crystal	symmetry	system	method	remark	calculated band gap [eV]	measured
MgAl2HfO6	P4/mmm, #123	-	HSE06@PBE	-	3.8	-
hexagonal lanthanum(III) oxide	-	-	PBE+D3(BJ)	-	3.9	band gap 6.0 eV (indirect, approximate)
MnP-type iridium monosilicide	Pnma, #62	-	PBE+SOC	-	0.0	-
Ba4MgZnAs4	I222	-2.25% biaxial strain in the (001) plane	HSE06@PBE	doubtful: the step to a band edge, which was taken from another method's bands, may not hold here	1.3	-
Nb2S3Se	P3m1, #156	P = 1.5 GPa	PBE+D3(BJ)	-	0.0	-
ZrSSe	P3m1, #156	-	HSE06	-	1.1	ZrSSe (P-3m1): band gap 1.46 eV (single crystal, n-type, approximate)
PbF2	Fm-3m	+2.4% biaxial strain in the (001) plane, other dimensions held	vdW-DF	-	4.4	unstrained PbF2 (Fm-3m): band gap 5.84 eV (298 K, reflectance)
PbSi3C2Ge2	Pm, #6	P = 20 GPa	r2SCAN	-	0.0	-
Ga3AlAs4	P3m1	+1.2% uniaxial strain along [0001]	LDA	-	0.6	Ga0.75Al0.25As (alloy, F-43m): band gap 1.81 eV (film, 300 K, direct, reflectivity)
Ge6SiO8	P63mc, #186	-	r2SCAN0	-	4.7	-
thiospinel CuTi2S4	-	+2% equibiaxial strain in (001)	r2SCAN	-	0.0	unstrained CuTi2S4 (Fd-3m): band gap 0 eV (a metal, no gap)
Ge8SSe7	Cm, #8	-2.25% strain along the [010] axis, no transverse cell relaxation	LDA	-	0.5	-
In4Se3S	P3m1, #156	-1% equibiaxial strain in (0001)	LDA	-	0.5	-
Mg2Zn2SSe3	P3m1, #156	+0.5% equibiaxial strain in (0001)	PBE0@PBE	-	3.6	-
Al2O3	R-3	-	GW (G₀W₀@PBE)	-	8.6	Al2O3 (α (corundum), R-3c): band gap 9.0 eV (approximate value)
Pt6Si5	P21/m	-1% uniaxial strain along [010]	LDA	-	0.0	-